First-principles data

- In2SSe2 (space group Imm2): r2SCAN+D4 average volume per atom 28.3 Å3/atom
- InHf2Mg (space group Fm-3m): PET-OMAD-S (machine-learned potential) (remark: without LO-TO splitting) highest-frequency Γ mode without LO–TO splitting 264 cm^-1
- NiPt2Mo (space group P4/mmm): MACE-MPA-0 (machine-learned potential) formation energy -0.09 eV atom⁻¹
- cadmium metasilicate (space group R-3): PBE0 theoretical smallest direct gap 5.056 eV; vs lab value: CdSiO3 (P21/c): band gap 5.1 eV (powder, 10 K, synchrotron UV-VUV luminescence excitation edge)